First-principles data

formula	symmetry	case	theory	remark	result	experiment
Cd₂Hg₂ZnTe₅	Imm2	-	r2SCAN0	-	calculated Eg^dir 1.649 eV	-
Cu₂InGaO₄	P3̄m1	-	PBE	doubtful	orientationally averaged effective hole mass (harmonic average) 3.040 m_e	-
Pb2HfNbO6	P4mm	-	MACE-MPA-0 (machine-learned potential)	-	average volume per atom 14.5 A^3/atom	-
CuPt-ordered InGaAs2	R3m	-	PBE	doubtful: it includes the strain energy of another functional's geometry	ΔE (vs. P3m1 phase) -11.36 meV/atom	-
Zn3SeTe2	P3m1	-	SevenNet-0 (machine-learned potential)	-	lowest zone-center optical phonon frequency (negative if imaginary) 24.07 1/cm	-
Sc₂GaN₃	P3̄m1	ε_biax = +1% in the (0001) plane	PBEsol	-	cell parameter a 3.155 Å; lattice parameter c 7.456 Å; crystallographic density Dx 5.209 g/cc; mean nearest-neighbor separation 2.195 Å; minimum distance from N to its nearest neighbors 2.169 Å; largest N–ligand distance in the first coordination shell 2.235 Å	-
Rb₂KVO₈	I4̄2m	-	PBEsol	-	calculated energy band gap 1.10 eV	-
cristobalite-type BAsO₄	I4̄	ε_biax = -1.5% in the (110) plane	PBEsol	-	lowest zone-center optical phonon frequency (negative if imaginary) 204.2 1/cm; mean clamped-ion dielectric constant 3.126; orientationally averaged refractive index in the long-wavelength limit 1.768	unstrained BAsO4 (tetragonal, I-4): refractive index 1.68 (at 589 nm)
YSc2InN4	P2/m	+2.4% biaxial strain in the (001) plane	r²SCAN	-	average volume per atom 13.0 A^3/atom	-
YZrPt2	Amm2	-	SevenNet-0 (machine-learned potential)	-	Voigt–Reuss–Hill shear modulus 21.59 GPa; Young's modulus (Voigt–Reuss–Hill average) 61.12 GPa; ν_VRH 0.415; speed of sound (longitudinal, polycrystalline) 3.626 km/s; transverse acoustic velocity vT in polycrystalline form 1.381 km/s; θD from the mean sound velocity 169.3 K	-
TaAs	I4₁md	-	PET-OMat-S (machine-learned potential)	-	bulk modulus B 175 GPa	-
Hf₃CN₂	C2/m	ε_biax = -2% in the (001) plane	PBEsol	-	mean density of states in a window of roughly ±0.4 eV centred on EF 0.242 states/eV per atom; strain energy Es 20.27 meV/atom; average in-plane stress (tensile positive) -14.45 GPa	-
trirutile-type Li₂MoF₆	-	-	PBEsol	-	crystallographic density Dx 3.721 g/cc; mean nearest-neighbor separation 1.969 Å; cell parameter a 4.659 Å; lattice parameter c 9.204 Å; mean distance between the molybdenum site and the 6 closest atoms 1.961 Å	a = 4.686, c = 9.191 Å (diffraction)
BaSrV2O7	Immm	-	r²SCAN	-	calculated band gap on the k-point mesh, which may exceed the true gap (0 if below 0.1 eV) 0.33 eV	-
arsenopyrite FeAsS	-	-	PBE	-	electron effective mass m* 2.67 m_e	-
Ge₇Sn	Cm	-	PBEsol	-	average volume per atom 24.2 A^3/atom	-